Relaxed structures from a DFT study of N on Se's site in As2Se3 (C2/m)

They can include metastable forms and reference structures, such as a clean host or a free molecule. Learned potentials proposed many of the starting structures, and made any amorphous part.

A periodic cell (As20NSe29, charge +5), relaxed in r2SCAN+rVV10 with forces of up to 0.21 eV/Å left:
50
Lattice="-0.8078 0 9.4708 6.8407 -9.333 0.0162 6.8407 9.333 0.0162" pbc="T T T"
Se 4.968 -5.669 0.242
Se 4.953 -1.964 0.248
Se 4.777 1.816 0.23
Se 11.837 0.019 0.293
Se 4.999 5.629 0.252
N 2.851 1.92 0.506
As 2.62 -2.139 1.12
As 9.427 3.576 1.18
As 9.552 -3.605 1.299
As 9.463 0.034 1.273
As 2.558 1.85 2.32
Se 7.011 0.001 2.57
Se 6.969 3.68 2.554
Se 7.18 -7.461 2.781
Se 3.376 -3.678 2.902
Se 7.111 -3.713 2.906
Se 7.012 7.376 2.93
Se 10.27 -1.829 3.123
Se 10.168 1.895 3.059
Se 3.523 -0.126 3.213
Se 3.577 3.795 3.337
As 8.021 -1.736 4.038
As 7.902 1.855 3.953
As 7.99 5.428 3.996
As 8.183 -5.279 4.448
As 1.361 -0.412 4.387
As 4.92 -5.688 5.398
As 4.878 -1.967 5.422
As 11.749 -0.003 5.413
As 4.789 1.908 5.416
As 4.898 5.651 5.407
Se 2.549 -2.017 6.064
Se 9.367 -3.69 6.221
Se 9.494 -0.007 6.223
Se 2.583 1.884 6.239
Se 9.488 3.669 6.205
Se 5.825 -7.517 6.831
Se 5.813 -3.805 6.789
Se 5.773 3.779 6.767
Se 5.829 7.472 6.795
Se 5.486 -0.088 7.037
As 3.326 3.837 7.99
As 3.319 -3.97 8.108
As 10.163 1.789 8.061
As 10.21 -1.77 8.247
As 3.322 -0.092 8.169
Se 7.793 1.783 9.049
Se 7.803 5.52 9.009
Se 7.942 -5.913 9.213
Se 7.839 -1.932 9.151

A periodic cell (As20NSe29, charge +4, atomic moments summing to 0.6 μB), relaxed in r2SCAN+rVV10 with forces of up to 0.15 eV/Å left:
50
Lattice="-0.8078 0 9.4708 6.8407 -9.333 0.0162 6.8407 9.333 0.0162" pbc="T T T"
Se 5.059 -5.755 0.244
Se 0.253 0.074 0.234
Se 5.012 -1.717 0.284
N 2.012 -0.079 0.366
Se 4.968 1.884 0.386
Se 4.867 5.665 0.369
As 9.252 0.027 1.087
As 2.65 1.774 1.26
As 2.68 -1.66 1.356
As 9.526 3.668 1.387
As 9.254 -3.803 1.461
Se 6.882 -7.772 2.456
Se 6.893 -3.82 2.605
Se 7.334 0.046 2.588
Se 7.176 3.853 2.74
Se 7.114 7.396 2.748
Se 10.282 -2.094 3.075
Se 10.315 1.943 3.129
Se 3.114 3.628 3.092
Se 3.559 -3.76 3.433
Se 3.354 0.039 3.369
As 7.683 -5.657 3.835
As 1.057 -0.023 4.063
As 8.162 1.929 4.137
As 8.067 5.617 4.198
As 8.324 -1.684 4.306
As 4.67 -2.146 5.17
As 4.733 -5.645 5.3
As 11.737 -0.066 5.345
As 5.017 2.013 5.531
As 4.883 5.627 5.553
Se 9.358 -0.048 5.9
Se 2.718 2.056 6.198
Se 2.582 -1.902 6.354
Se 9.358 3.613 6.418
Se 9.38 -3.598 6.496
Se 5.77 -3.812 6.594
Se 5.661 -7.575 6.782
Se 5.815 7.491 6.79
Se 5.668 0.107 6.943
Se 5.849 3.873 6.975
As 3.494 0.087 8.027
As 3.292 -3.544 8.206
As 10.173 2.041 8.171
As 3.266 3.659 8.228
As 9.987 -2.039 8.326
Se 7.773 -5.933 9.089
Se 7.6 -1.85 9.15
Se 7.884 5.834 9.232
Se 7.648 2.031 9.292
